Calculated properties

crystal & symmetry & theory & remark & result & measured \\
\hline
Te3SeO8 & P-1 & G0W0 with the Bethe-Salpeter equation (from r2SCAN) & - & calculated optical gap by G0W0 and the Bethe-Salpeter equation 4.01 eV; energy of the lowest direct exciton by G0W0 and the Bethe-Salpeter equation 4.04 eV; calculated binding energy of the exciton that the optical gap counts 0.42 eV & - \\
ordered Ga0.5Al0.5N & #26 & G0W0 with the Wannier-Mott model (from r2SCAN) & with the binding by the Wannier-Mott model & calculated optical gap by G0W0 and the Bethe-Salpeter equation 4.75 eV; energy of the lowest direct exciton by G0W0 and the Bethe-Salpeter equation 4.75 eV & - \\
CaTi2SnO6 & #38 & G0W0 with the Bethe-Salpeter equation (from r2SCAN) & - & calculated optical gap by G0W0 and the Bethe-Salpeter equation 3.22 eV; energy of the lowest direct exciton by G0W0 and the Bethe-Salpeter equation 3.22 eV; calculated binding energy of the exciton that the optical gap counts 0.35 eV & - \\
NaGaO2 & Pna21 & G0W0 with the Bethe-Salpeter equation (from r2SCAN) & - & calculated optical gap by G0W0 and the Bethe-Salpeter equation 5.26 eV; energy of the lowest direct exciton by G0W0 and the Bethe-Salpeter equation 5.26 eV; calculated binding energy of the exciton that the optical gap counts 0.53 eV & - \\
wolframite-type magnesium wolframate & - & G0W0 with the Bethe-Salpeter equation (from r2SCAN) & - & calculated optical gap by G0W0 and the Bethe-Salpeter equation 4.43 eV; energy of the lowest direct exciton by G0W0 and the Bethe-Salpeter equation 4.47 eV; calculated binding energy of the exciton that the optical gap counts 1.08 eV & band gap 4.06 eV (wolframite, monoclinic) \\
LaZrSbO6 & P312 & G0W0 with the Bethe-Salpeter equation (from r2SCAN) & - & calculated optical gap by G0W0 and the Bethe-Salpeter equation 5.37 eV; energy of the lowest direct exciton by G0W0 and the Bethe-Salpeter equation 5.40 eV; calculated binding energy of the exciton that the optical gap counts 0.47 eV & - \\
Sr3Ga3N5 & #2 & G0W0 with the Wannier-Mott model (from r2SCAN) & with the binding by the Wannier-Mott model & calculated optical gap by G0W0 and the Bethe-Salpeter equation 2.69 eV; energy of the lowest direct exciton by G0W0 and the Bethe-Salpeter equation 2.69 eV & - \\
BaSn3O4 & #190 & G0W0 with the Wannier-Mott model (from r2SCAN) & with the binding by the Wannier-Mott model & calculated optical gap by G0W0 and the Bethe-Salpeter equation 2.96 eV; energy of the lowest direct exciton by G0W0 and the Bethe-Salpeter equation 2.96 eV & - \\
CaSnTeO6 & #149 & G0W0 with the Bethe-Salpeter equation (from r2SCAN) & estimated for the indirect exciton, with the direct one at 4.92 eV & calculated optical gap by G0W0 and the Bethe-Salpeter equation 4.63 eV & - \\
ScGaO3 & #185 & G0W0 with the Bethe-Salpeter equation (from r2SCAN) & - & calculated optical gap by G0W0 and the Bethe-Salpeter equation 5.24 eV; energy of the lowest direct exciton by G0W0 and the Bethe-Salpeter equation 5.32 eV; calculated binding energy of the exciton that the optical gap counts 0.28 eV & - \\
BaSi4O9 & #150 & G0W0 with the Bethe-Salpeter equation (from r2SCAN) & - & calculated optical gap by G0W0 and the Bethe-Salpeter equation 7.15 eV; energy of the lowest direct exciton by G0W0 and the Bethe-Salpeter equation 7.15 eV; calculated binding energy of the exciton that the optical gap counts 0.73 eV & - \\
lutetium carbodiimide & #155 & G0W0 with the Bethe-Salpeter equation (from r2SCAN) & - & calculated optical gap by G0W0 and the Bethe-Salpeter equation 4.86 eV; energy of the lowest direct exciton by G0W0 and the Bethe-Salpeter equation 4.90 eV; calculated binding energy of the exciton that the optical gap counts 1.01 eV & - \\
sodium metathioborate & #167 & G0W0 with the Bethe-Salpeter equation (from r2SCAN) & - & calculated optical gap by G0W0 and the Bethe-Salpeter equation 3.57 eV; energy of the lowest direct exciton by G0W0 and the Bethe-Salpeter equation 3.59 eV; calculated binding energy of the exciton that the optical gap counts 0.78 eV & - \\